compound, symmetry, system, theory, remark, calculated minimum direct band gap [eV], observed
GaS, "P-6m2, no. 187", -, GW (G0W0@PBE), -, 2.889, "GaS (P63/mmc): smallest direct gap 2.8 eV (298 K, approximate one-photon absorption edge)"
W2SeTe3, "P3m1, no. 156", ε_biax = -0.8% in the (0001) plane, GLLB-SC, -, 1.248, -
beta-Si3N4, -, +1.5% [1-100]/[11-20] shear strain, DFT-LDA, -, 4.246, "unstrained Si3N4 (Fd-3m): band gap 4.85 eV (powder, soft X-ray emission and absorption)"
SiO2, "Ima2, no. 46", -, DFT (r2SCAN), -, 6.642, "SiO2 (P42/mnm): optical gap 8.75 eV (single crystal, 290 K, optical absorption threshold)"
AlGa2N3, "Cc, no. 9", "ε_[100] = -1%, uniaxial", DFT (PBE), -, 2.586, "AlGa2N3 (alloy, P63mc): band gap 4.09 eV (film, photoluminescence peak)"
Sr2BiTaO6, "Pmm2, no. 25", in the Ba2BiTaO6 lattice, hybrid DFT (HSE06), -, 3.125, -
InAlO3, "R32, no. 155", -, SCAN, -, 3.441, -
BaSrZrTiO6, "Pmm2, no. 25", -, hybrid DFT (HSE06), -, 4.047, -
ZrSn4S10, P-3m1, -0.8% biaxial strain in the (0001) plane, HSE06@PBE, -, 2.318, -
tetragonal PbTiO3, "P4mm, no. 99", "+2.4% (100) biaxial strain, out-of-plane dimension fixed", GW (G0W0@LDA), -, 4.298, -
InGaN2, "R3m, no. 160", external pressure of 1 GPa, HSE06@PBE, -, 1.216, "In0.5Ga0.5N (alloy, wurtzite, P63mc): band gap 1.75 eV (film, 295 K, optical absorption)"
Li2PdO2, "Immm, no. 71", "-2.25% [010] uniaxial strain, lateral dimensions fixed", GW (G0W0@PBEsol), -, 3.439, -
Zr2Co2PSb, "R3m, no. 160", external pressure of 1.5 GPa, GW (G0W0@PBE), -, 1.367, -
CsKHfF6, "P3m1, no. 156", in the CsRbHfF6 lattice, HSE06@PBE, -, 9.418, -
GeBi4Te7, "P-3m1, no. 164", ε_biax = +2% in the (0001) plane, HSE06@PBE, "doubtful: the step to a band edge, which was taken from another method's bands, may not hold here", 0.527, "unstrained GeBi4Te7 (layered, alternating Bi2Te3 quintuple and GeBi2Te4 septuple layers, PbBi4Te7 type, P-3m1): band gap 0.17 eV (single crystal, 23 K, ARPES)"
HfSSe, P21/m, -, r2SCAN+rVV10, -, 1.049, -
orthorhombic GeSe, -, -, rSCAN, -, 1.028, "smallest direct gap 1.15 eV (single crystal, room-temperature absorption)"
NaCuCl2, "R-3m, no. 166", in the NaCuBr2 lattice, DFT (PBEsol), -, 0.930, -
BaSn3O4, -, sheet, HSE06@PBE, -, 2.552, -
SnPbF8, -, two-dimensional crystal, DFT (PBE), -, 2.539, -
stannite-type Ag2ZnSnS4, -, -, PBE0@PBE, -, 2.013, -
GeSi5, "P3m1, no. 156", external pressure of 3 GPa, hybrid DFT (HSE06), -, 2.248, -
HfZrS2Se2, "P3m1, no. 156", ε_biax = -1.2% in the (0001) plane, GLLB-SC, -, 1.900, -
KBaTiNbO6, "F-43m, no. 216", -, hybrid DFT (HSE06), -, 2.986, -
GaBNP, "P3m1, no. 156", external pressure of 10 GPa, GW (G0W0@PBE), -, 1.592, -
SiGe, "Pnma, no. 62", -, PBE0, -, 1.541, -
ZrTi3O8, "P2/m, no. 10", ε_biax = -3% in the (100) plane, DFT (PBE), -, 2.227, -
3C-SiC, "F-43m, no. 216", "ε_[110] = +1.5%, uniaxial", HSE06@PBE, -, 5.616, "unstrained SiC (3C, F-43m): smallest direct gap 5.8 eV (X5v-X1c critical point transition, assigned with band calculation, reflectivity)"
CdZn2SSe2, P3m1, -, DFT (PBEsol), -, 1.103, -
ZrWO5, "Pm, no. 6", -, GW (G0W0@PBE), -, 2.296, -
Pb8Se7Te, "C2/m, no. 12", ε_biax = +2% in the (100) plane, DFT (PBEsol), -, 0.186, -
In2Ga4ScAlSe12, "P1, no. 1", ε_biax = +1.5% in the (010) plane, PBEsol0, -, 2.058, -